LuZnAsO (R-3m) by r2SCAN → dω/dP of the highest-frequency Γ-point mode 2.93 cm⁻¹ per GPa, Grüneisen parameter γ of the highest Γ-point mode 0.62, pressure coefficient of the highest-frequency Raman mode 2.93 cm⁻¹ per GPa, lowest mode Grüneisen parameter among Γ-point phonons above 50 cm⁻¹ 0.42, hydrostatic bulk modulus 103 GPa, highest Γ-point phonon frequency without LO–TO splitting 489 1/cm
Pt3TlAs (P4mm) by r2SCAN → theoretical band gap 0.00 eV
MgMoO4·H2O (P-1) by r2SCAN → volume 11.8 A^3/atom; vs observed: volume = 11.79 Å³/atom (diffraction)
LaAg2AlS4 (I-42m) by HSE06 → theoretical band gap 1.25 eV
Pb3TiO6 (P4bm) by HSE06 → theoretical smallest direct band-gap energy Eg,dir 2.19 eV, theoretical band gap with SOC 2.15 eV
V2FeBe3 (P63/mmc) by r2SCAN → volume 10.4 A^3/atom
LiRh2Sb (Fm-3m) by r2SCAN → formation energy -0.61 eV atom⁻¹
Au5Cd (P-62m) by PBEsol → room-temperature resistivity 4.5 μΩ-cm